Volume: theory against experiment

Heusler ScAg2In. Calculations give 19.62 Å³/atom with PET-OMat-S (machine-learned potential), 19.67 Å³/atom with PBE, 18.61 Å³/atom with PBEsol, 18.7 Å³/atom with revTPSS, 17.89 Å³/atom with LDA, 18.6 Å³/atom with PET-OMAD-S (machine-learned potential), 19.16 Å³/atom with PET-MAD-S 1.6 (machine-learned potential) and 19.13 Å³/atom with r2SCAN. Measurements give 18.97 Å³/atom (diffraction).

NaPt3B (P6/mmm). Calculations give 15.12 Å³/atom with PBE, 14.59 Å³/atom with PBEsol, 15.31 Å³/atom with LAK, 14.71 Å³/atom with HSE06, 15.23 Å³/atom with PW91, 14.78 Å³/atom with r2SCAN, 14.33 Å³/atom with LDA and 14.3 Å³/atom with mBEEF. In the lab it is 14.67 Å³/atom (diffraction).

NaSn2As2 (R-3m). Calculations give 25.46 Å³/atom with PBEsol, 25.94 Å³/atom with optB86b-vdW, 24.65 Å³/atom with LDA, 25.48 Å³/atom with PET-OMAD-S (machine-learned potential), 25.92 Å³/atom with r2SCAN, 26.8 Å³/atom with PBE, 26.88 Å³/atom with PET-OMat-S (machine-learned potential) and 29.36 Å³/atom with BLYP. Measurements give 25.55 Å³/atom (diffraction).

Rb2LuSi4O10F (P21/m). Calculations give 15.25 Å³/atom with r2SCAN. Measurements give 15.16 Å³/atom (298 K, diffraction).

α-Cu3V2O8 (P-1). Calculations give 11.69 Å³/atom with r2SCAN+U+rVV10, 11.94 Å³/atom with r2SCAN+U, 12.71 Å³/atom with HSE06, 11.64 Å³/atom with r2SCAN+rVV10, 11.95 Å³/atom with r2SCAN, 13.13 Å³/atom with PET-OMat-S (machine-learned potential) and 11.9 Å³/atom with r2SCANh. Experiment gives 11.98 Å³/atom (diffraction).

Na3Fe(CO3)(PO4) (P21/m). Calculations give 11.64 Å³/atom with r2SCAN+U. Measurements give 11.75 Å³/atom (300 K, diffraction), 11.76 Å³/atom (diffraction) and 11.69 Å³/atom (diffraction).

HgC4F6 (P-1). Calculations give 14.97 Å³/atom with HSE06+D3, 13.97 Å³/atom with r2SCAN+D4, 14.31 Å³/atom with optB86b-vdW and 14.62 Å³/atom with rev-vdW-DF2. Measurements give 13.73 Å³/atom (110 K, diffraction).

Cs2NaCrF6 (R-3m). Calculations give 16.5 Å³/atom with r2SCAN+rVV10, 17.96 Å³/atom with PBE, 16.93 Å³/atom with r2SCAN, 18.08 Å³/atom with PBE+U and 16.96 Å³/atom with r2SCAN+U. In the lab it is 17.06 Å³/atom (diffraction) and 16.88 Å³/atom (diffraction).